DFT results

compound; symmetry; functional; cell volume per atom [Å3/atom]; measured
NaCuAl2Te4; No. 82; r2SCAN+rVV10; 30.1; -
GaGeO2N; No. 12; DFT-r2SCAN; 10.6; -
Li2YScGe2; No. 115; DFT-r2SCAN; 18.9; -
CaPb5; P-3m1; DFT-r2SCAN; 30.3; -
Lu3Pd7Au2; P4/mmm; r2SCAN+rVV10; 16.7; -
CsInO; No. 69; DFT-r2SCAN; 30.4; -
post-perovskite CaTiO3; Cmcm; DFT-r2SCAN; 11.0; CaTiO3 (Pnma): volume 11.18 Å³/atom (diffraction)
Ir2B; No. 194; DFT-PBEsol; 11.7; -
Li2La2Pr4Ga; No. 38; DFT-r2SCAN; 32.2; -
LiSr2Al(CN2)4; Pban; r2SCANh; 12.7; -
MnSc2GeO6; R3; r2SCAN+U; 10.9; -
ordered Ga0.5Al0.5N; No. 33; DFT-r2SCAN; 10.9; -
BaSrAgInP2H2; No. 53; DFT-r2SCAN; 20.9; -
Ba6PdPt2; No. 164; r2SCAN+rVV10; 44.5; -
Ta3WN4; No. 187; DFT-r2SCAN; 10.6; -
NiMnF6; No. 148; r2SCAN+U; 11.5; -
sodium cuprate(III) (NaCuO2); No. 63; r2SCAN+U; 12.9; NaCuO2 (C2/m): volume 11.45 Å³/atom (diffraction)
AgSi2As3; Cc; DFT-r2SCAN; 22.2; -
PdAg3H; No. 123; DFT-r2SCAN; 14.1; -
Y4Zr3O12; P-1; DFT-r2SCAN; 13.3; -
ordered Hg0.25Cd0.75S; No. 215; r2SCAN+rVV10; 25.2; -
CdSn2GeSe4; No. 160; DFT-r2SCAN; 27.3; -
Li3LaTi2Nb2O12; R3; DFT-HSE06; 10.8; -
RbTaN2; Fd-3m; DFT-r2SCAN; 21.7; -
Ca3AlN; Pm-3m; DFT-r2SCAN; 23.4; -
B19 Mg0.5Cd0.5; -; revTPSS; 20.6; volume 21.31 Å³/atom (diffraction)
Ti2Ni; No. 227; DFT-r2SCAN; 14.8; volume 15.11 Å³/atom (diffraction)
CrHfSbO6; P42nm; r2SCAN+U; 11.4; -
Mg2SbN3; No. 136; DFT-HSE06; 14.0; -
barium orthotellurate (Ba3TeO6); No. 9; DFT-r2SCAN; 16.6; -
ScHf3Be4Ge4; No. 187; DFT-PBEsol; 14.6; -
NdTeCl; P4/nmm; DFT-HSE06; 27.2; -